Simulation summary

## Ta<sub>3</sub>Ru<sub>12</sub>Ga<sub>10</sub>Ge (Amm2)
r2SCAN results
volume: 14 Å³/atom

## Sr2IrBe (R3m)
r2SCAN results
volume: 29 Å³/atom

## Mn<sub>2</sub>Fe<sub>6</sub>GeAs<sub>7</sub> (Pm)
r2SCAN results
volume: 15 Å³/atom

## NaGaSi<sub>2</sub>O<sub>6</sub> (Pbcn)
r2SCAN results
volume: 10 Å³/atom
experiment: NaGaSi2O6 (C2/c): volume = 10.44 Å³/atom (296 K, diffraction)